Formula  Space group  lab value  Functional  Result
orthorhombic Ir2MgY2(001)  Immm  -  DFT (r2SCAN)  surface energy σ 1.38 J/m^2
β-MoB2  R-3m  MoB2 (P6/mmm): volume = 8.36 Å³/atom (diffraction)  r2SCAN+rVV10  volume 9.1 Å³/atom
c-Si  -  shear modulus = 63.7 GPa (300 K, sqrt(C44(C11-C12)/2) from single-crystal constants), Young's modulus = 163 GPa  DFT (r2SCAN)  elastic shear modulus 69 GPa; Young modulus 166 GPa
cubic GeSi31  I-43m  -  hybrid DFT (HSE06)  calculated energy gap 1.13 eV
rhombohedral CuSr2O2Br  R-3m  -  DFT (r2SCAN)  mass per unit volume 4.36 g cm⁻³; decomposition energy (negative if stable) -5 meV per atom; cohesive energy per atom 4.70 eV atom⁻¹
cubic Al2RhLi(331)  Fm-3m  -  r2SCAN+rVV10  surface energy σ 1.65 J/m^2
hexagonal AuScGe(11-23)  P63mc  -  DFT (r2SCAN)  surface energy σ 1.35 J/m^2
D022 Al3Ti  I4/mmm  shear modulus = 93 GPa (tI8, polycrystal, average of single-crystal constants), Young's modulus = 220 GPa (nanoindentation)  r2SCAN+rVV10  elastic shear modulus 99 GPa; Young modulus 231 GPa